{"compound": "ScMn6AlGe5", "space_group": "P-6m2", "method": "DFT-r2SCAN", "magnetization M [μB per atom]": 0.00}
{"compound": "ferrous oxide", "space_group": "No. 12", "method": "DFT-HSE06", "formation energy from the elements [eV/atom]": -1.53, "measured": "FeO (Fm-3m): formation enthalpy -272 kJ/mol, or -1.41 eV/atom (powder, tabulated thermochemical value)"}
{"compound": "SiB3", "space_group": "Imma", "method": "DFT-r2SCAN", "theoretical band gap Eg [eV]": 1.54, "measured": "band gap 2.0 eV (diffuse reflectance)"}
{"compound": "FeSiB", "space_group": "C2/m", "method": "DFT-r2SCAN", "formation energy from the elements [eV/atom]": -0.17}
{"compound": "CaSr₂AsN", "space_group": "No. 74", "method": "DFT-HSE06", "theoretical minimum vertical gap between the valence and conduction bands [eV]": 1.11}
{"compound": "BaMg2RhH8", "space_group": "P42/mmc", "method": "DFT-r2SCAN", "formation energy from the elements [eV/atom]": -0.46}
{"compound": "Sc-Ni-Pb compound Sc₂Ni₂Pb", "space_group": "No. 65", "method": "DFT-r2SCAN", "formation energy from the elements [eV/atom]": -0.49}
{"compound": "Cr3CAs", "space_group": "Cmcm", "method": "DFT-r2SCAN", "compression modulus [GPa]": 111}
{"compound": "germanium(IV) sulfide", "space_group": "No. 72", "system": "(110) facet", "method": "r²SCAN+rVV10", "valence band maximum below the vacuum level [eV]": 6.65}
{"compound": "Ba₃Bi₂O₆ (barium bismuth oxide)", "space_group": "No. 139", "method": "DFT-r2SCAN", "cell volume per atom [Å^3/atom]": 19.3}
{"compound": "Zn₄BeS₅ (zinc beryllium sulfide)", "space_group": "No. 119", "method": "DFT-r2SCAN", "formation energy from the elements [eV/atom]": -1.01}
{"compound": "Ba₃RuO₆ (barium ruthenium oxide)", "space_group": "No. 14", "system": "(11-3) facet", "method": "DFT-r2SCAN", "electron work function [eV]": 4.63}